Computed values

When ZnAlAsSe in R3m is calculated with HSE06+D3, the theoretical minimum direct energy gap is 2.56 eV, the theoretical energy gap including spin-orbit interaction is 2.45 eV, the D_calc is 4.62 g/cm^3 and the formation energy with respect to competing phases is 4 meV atom⁻¹.

When the gallium selenide Ga10Se13 in R3 is calculated with DFT-HSE06, the theoretical minimum direct energy gap is 2.47 eV and the theoretical energy gap including spin-orbit interaction is 2.41 eV.

When BaBiO3 in P21/c is calculated with DFT-HSE06, the theoretical minimum direct energy gap is 1.58 eV.

When MgZnSi2N4 in P21 is calculated with DFT-HSE06, the theoretical minimum direct energy gap is 5.52 eV, the D_calc is 4.02 g/cm^3 and the formation energy with respect to competing phases is -1 meV atom⁻¹.

We ran DFT-HSE06 on Ba2As2O7 in C2/c and found that its theoretical minimum direct energy gap is 5.85 eV, its D_calc is 4.94 g/cm^3 and its formation energy with respect to competing phases is 8 meV atom⁻¹.

We ran DFT-HSE06 on MoSeCl in F-43m and found that its theoretical minimum direct energy gap is 1.70 eV and its theoretical energy gap including spin-orbit interaction is 1.63 eV.

We ran DFT-HSE06 on the magnesium cadmium sulfide Mg2CdS3 in Fdd2 and found that its theoretical minimum direct energy gap is 3.57 eV, its D_calc is 3.02 g/cm^3 and its formation energy with respect to competing phases is 15 meV atom⁻¹.

We ran DFT-HSE06 on the calcium tin telluride Ca4SnTe5 in P21/m and found that its theoretical minimum direct energy gap is 1.20 eV and its theoretical energy gap including spin-orbit interaction is 1.14 eV.

When the lithium indium nitride Li6InN3 in P-1 is calculated with DFT-HSE06, the theoretical minimum direct energy gap is 2.46 eV.

We ran DFT-HSE06 on 3R-MoS2 in R3m and found that its theoretical minimum direct energy gap is 2.17 eV.

When Na2SiO3 in Cmc21 is calculated with DFT-HSE06, the theoretical minimum direct energy gap is 6.09 eV.

We ran DFT-HSE06 on ordered BaTe0.5S0.5 in R-3m and found that its theoretical minimum direct energy gap is 2.70 eV and its theoretical energy gap including spin-orbit interaction is 2.07 eV.

We ran DFT-HSE06 on NaLi2BO3 in P21/m and found that its theoretical minimum direct energy gap is 6.59 eV.

We ran DFT-HSE06 on ZnBeSe2 in I-42d and found that its theoretical minimum direct energy gap is 3.58 eV.

When MgSnO2(OH)2 in C2/m is calculated with DFT-HSE06, the theoretical minimum direct energy gap is 5.11 eV.

We ran r2SCAN+U on Cs8Fe8SnSi15O48 in P1 and found that its theoretical minimum direct energy gap is 3.63 eV and its theoretical energy gap including spin-orbit interaction is 3.61 eV.

When KCd2AlO4 in I-42m is calculated with DFT-HSE06, the theoretical minimum direct energy gap is 3.04 eV and the theoretical energy gap including spin-orbit interaction is 2.72 eV.

We ran DFT-HSE06 on the lithium mercury bromide Li2HgBr4 in Fd-3m and found that its theoretical minimum direct energy gap is 2.87 eV and its theoretical energy gap including spin-orbit interaction is 2.71 eV.

When ordered Sn0.5Ge0.5F4 in C2/m is calculated with DFT-HSE06, the theoretical minimum direct energy gap is 6.44 eV and the theoretical energy gap including spin-orbit interaction is 6.45 eV.

We ran DFT-HSE06 on BaSiP2 in C2/c and found that its theoretical minimum direct energy gap is 1.45 eV and its theoretical energy gap including spin-orbit interaction is 1.44 eV.

When the strontium germanide SrGe in P212121 is calculated with DFT-HSE06, the theoretical minimum direct energy gap is 0.71 eV and the theoretical energy gap including spin-orbit interaction is 0.59 eV.

When the barium oxide BaO in P63/mmc is calculated with DFT-HSE06, the theoretical minimum direct energy gap is 3.50 eV and the theoretical energy gap including spin-orbit interaction is 3.46 eV. Experiment gives BaO (NaCl structure, Fm-3m) a band gap of 3.98 eV (2 K, direct, at X). Experiment gives BaO (NaCl type, Fm-3m) a smallest direct gap of 3.98 eV (single crystal, 2 K, direct gap at X point).

When the strontium aluminum nitride Sr3AlN3 in P21/c is calculated with DFT-HSE06, the theoretical minimum direct energy gap is 2.45 eV and the theoretical energy gap including spin-orbit interaction is 2.45 eV.

When ordered WTe0.5Se1.5 in P63/mmc is calculated with DFT-HSE06, the theoretical minimum direct energy gap is 1.66 eV and the theoretical energy gap including spin-orbit interaction is 1.37 eV.

We ran DFT-HSE06 on Cu2ThUN2Se2 in Pmma and found that its theoretical minimum direct energy gap is 1.78 eV, its D_calc is 9.18 g/cm^3 and its formation energy with respect to competing phases is -22 meV atom⁻¹.

When Al2SbAs in P63mc is calculated with r2SCAN+rVV10, the theoretical minimum direct energy gap is 0.86 eV.

When the sodium aluminum selenide NaAlSe2 in Cc is calculated with DFT-HSE06, the theoretical minimum direct energy gap is 3.29 eV and the theoretical energy gap including spin-orbit interaction is 3.28 eV.

We ran DFT-HSE06 on Zr2GeSeS4 in R3m and found that its theoretical minimum direct energy gap is 1.33 eV and its theoretical energy gap including spin-orbit interaction is 0.62 eV.

We ran DFT-HSE06 on SrMgSbCl in P63mc and found that its theoretical minimum direct energy gap is 2.66 eV.

We ran DFT-HSE06 on CsRbCu2TiSnO6 in P21/m and found that its theoretical minimum direct energy gap is 2.65 eV and its theoretical energy gap including spin-orbit interaction is 2.52 eV.

When SnSO4 in Pnma is calculated with DFT-r2SCAN, the theoretical minimum direct energy gap is 4.74 eV.

When SiO2 in P-1 is calculated with DFT-HSE06, the theoretical minimum direct energy gap is 7.41 eV. As measured, SiO2 (P42/mnm) has an optical gap of 8.75 eV (single crystal, 290 K, optical absorption threshold).